Simulation summary

ScInAl₂N₄ in R3̄m, no. 166, 2.5 GPa by SCAN => volume 10.0 Å³/atom
Sn₂Ge₃SiN₈ in R3m, no. 160, -1.5% uniaxial deformation along [0001] by PET-OMat-S (machine-learned potential) => energy relative to the unstrained cell 3.086 meV/atom, uniaxial stress, positive in tension -5.942 GPa
B₂ClBr₅ in Pm, no. 6 by rVV10 (remark: without LO-TO splitting) => highest zone-center phonon frequency 848 cm-1
Pt₂AgGa₂ in P3̄m1, no. 164 by WC => theoretical band gap 0.00 eV
BaMgAlSn₂ in I4̄m2, no. 119, +2.25% shear deformation between [001] and [100] by LDA => lowest optical phonon at the zone centre (negative if imaginary) 46.14 cm⁻¹
Mg₂CdZn₃O₆ in P3m1, no. 156, under biaxial strain of -1.6% in the (101̄0) plane by r²SCAN => volume 9.9 Å³/atom
ZnSiSe₃ in R3̄, no. 148 by HSE => theoretical band gap 1.68 eV
BaPt₂Au₃ in Cmmm, no. 65 by HSE12s => volume 21.0 Å³/atom
Ag2MnZrSe4 in Fmm2 by GGA-PBEsol => net magnetic moment 0.00 μB/atom
NaVTe₃ in C222₁, no. 20 by r²SCAN (remark: without LO-TO splitting) => highest zone-center phonon frequency 297 cm-1
ZrSe₂I₂ in C2/m, no. 12 by rVV10 => formation energy -1.07 eV/atom
In₂SeMoO₈ in Cmmm, no. 65 by MACE-MPA-0 (machine-learned potential) (remark: without LO-TO splitting) => highest zone-center phonon frequency 760 cm-1
Li₃ScBi₂ in P3̄m1, no. 164 by GGA-PBEsol => density 6.535 g/cm³, mean distance to the nearest neighbour 2.802 Å, lattice constant a 4.543 Å, lattice constant c 6.879 Å, mean distance from the Sc site to its 14 nearest neighbours 3.314 Å
Rb₃NaAuICl₂ in Pm, no. 6, +0.75% shear deformation between [100] and [010] by HSE (remark: doubtful: the cell may not be fully relaxed) => mean distance to the nearest neighbour 3.216 Å
barium antimonate in P4/mmm, no. 123, under biaxial strain of +1% in the (001) plane by r²SCAN => theoretical band gap 0.00 eV
Hg₆S₂Te₃Se in P1, no. 1 by r2SCAN+rVV10 => formation energy -0.19 eV/atom
barium monosilicide in Cmcm, no. 63 by optB88-vdW => formation energy -0.58 eV/atom; vs measured: formation enthalpy = -100 kJ/mol, or -0.519 eV per atom (give or take 0.03, by Knudsen effusion)
K₄Na₂PAs in P6̄m2, no. 187 by HISS => mean electron effective mass 0.18 m_e
TaNb2V3Mn6 in Cmmm by r²SCAN => density 9.081 g/cm³, mean distance to the nearest neighbour 2.538 Å, lattice constant a 4.178 Å, lattice constant b 12.56 Å, lattice constant c 5.919 Å, mean distance from Nb to its 14 nearest neighbours 2.759 Å
In₃Al₄SbAs₆ in Cm, no. 8 by HSEsol => theoretical band gap 1.18 eV
gallium(II) sulfide in Pnnm, no. 58, +2% uniaxial deformation along [100] by r²SCAN => static dielectric constant 10.2; vs measured: unstrained GaS (P63/mmc): static permittivity = 8.63 (average over crystal directions)
Mo₃Pb in Pm3̄n, no. 223 by PET-OMAD-S (machine-learned potential) (remark: without LO-TO splitting) => highest zone-center phonon frequency 224 cm-1
Na2CsNbO4 in I-42m by GGA-PBEsol (remark: without LO-TO splitting) => highest zone-center phonon frequency 799 cm-1
NiFeSe₂ in P4̄m2, no. 115 by rVV10 (remark: not the ground state) => volume 18.8 Å³/atom
LiHgBiF₆ in P3, no. 143 by GGA-PBEsol => volume 12.2 Å³/atom
GaAl3N3As in Cm by r²SCAN => shortest distance from N to its first shell of neighbours 1.891 Å, longest distance from N to its first shell of neighbours 2.132 Å
Cr2B in I4/mcm by HSE => volume 9.1 Å³/atom; vs measured: volume = 9.67 Å³/atom (diffraction)
In6PAs5 in C222 by r2SCAN+D3(BJ)-ATM => formation energy -0.37 eV/atom
Al₄PAsSb₂ in R3m, no. 160, +2.4% shear deformation between [11̄00] and [112̄0] by GGA-PBEsol => lowest optical phonon at the zone centre (negative if imaginary) 40.96 cm⁻¹
LaInF₆ in Fm3̄m, no. 225, under biaxial strain of +2% in the (001) plane by r²SCAN => density 3.441 g/cm³, mean distance to the nearest neighbour 2.122 Å, shortest distance from F to its first shell of neighbours 2.071 Å, longest distance from F to its first shell of neighbours 2.384 Å, strain normal to the (001) plane -0.359 %
Ta₂Pt in I4/mmm, no. 139 by HSE12s (remark: without LO-TO splitting) => highest zone-center phonon frequency 179 cm-1
SnGe3S8 in P1 by r²SCAN => hole mass (harmonic mean over directions) 0.803 m_e, highest zone-centre vibration of the computed cell 415.1 cm⁻¹, energy of mixing from SnS2 and GeS2 in the Pna21 structure -0.771 meV/atom